Simulation summary

HSE06 gives ZnCu$_2$GeTe$_2$S$_2$ (space group C2, No. 5) a volume of 23.0 Å³ per atom.
r2SCAN gives Ni$_5$Gd (space group P6/mmm, No. 191) a volume of 13.3 Å³ per atom. When it is measured, the volume is 13.79 Å³/atom (diffraction).
r2SCAN predicts that TaGe (space group Immm, No. 71) has a volume of 17.4 Å³ per atom.
r2SCAN gives Ir$_4$Tm$_5$Si$_{10}$ (space group P4/mbm, No. 127) a volume of 17.4 Å³ per atom.
r2SCAN predicts that Sm₃ScO₆ (space group R3̄) has a volume of 15.1 Å³ per atom.
revTPSS gives Ni$_7$Si$_3$ (space group C2/m, No. 12) a volume of 10.5 Å³ per atom.
r2SCAN gives HgMg$_2$ (space group Pnma, No. 62) a volume of 20.8 Å³ per atom. Experiment gives it a volume of 21.05 Å³/atom (diffraction).
r2SCAN predicts that Sn$_3$AuSe$_2$ (space group P4/nmm, No. 129) has a volume of 28.9 Å³ per atom.
r2SCAN predicts that AlFe$_8$ (space group R-3, No. 148) has a volume of 11.8 Å³ per atom.
r2SCANh predicts that TiPt$_7$Sr$_8$Te$_8$O$_{48}$ (space group P312, No. 149) has a volume of 14.1 Å³ per atom.
r2SCAN+rVV10 predicts that CdAgSr$_2$ (space group Amm2, No. 38) has a volume of 33.0 Å³ per atom.
r2SCAN predicts that ordered V$_5$Ge$_{1.5}$Si$_{1.5}$ (space group Fmm2, No. 42) has a volume of 13.4 Å³ per atom.